Simulation summary

Calculations on InNa5S4 (P2_1/m, no. 11) with r2SCAN+rVV10 yield a K0 of 29 GPa.

Calculations on Bi3InSe6 (R3m, no. 160) with r2SCAN+rVV10 yield a K0 of 34 GPa.

Calculations on Ti4ZnBi2 (I4/mcm) with DFT (PBEsol) yield a K0 of 92 GPa.

Calculations on CuPt7 (Fm-3m, no. 225) with r2SCAN meta-GGA yield a K0 of 261 GPa.

Calculations on OSb3Zr5 (P6_3/mcm, no. 193) with DFT (PBEsol) yield a K0 of 137 GPa.

Calculations on LaZn5 (P6/mmm, no. 191) with r2SCAN meta-GGA yield a K0 of 81 GPa.

With r2SCAN+rVV10, we obtain for dolomite (C2CaMgO6) a K0 of 103 GPa. In the lab, C2CaMgO6 (R-3) shows a bulk modulus of 94.1 GPa (dolomite, single crystal, high-pressure single-crystal X-ray diffraction).

With r2SCAN+rVV10, we obtain for I3TeTl (P2_1/c, no. 14) a K0 of 14 GPa.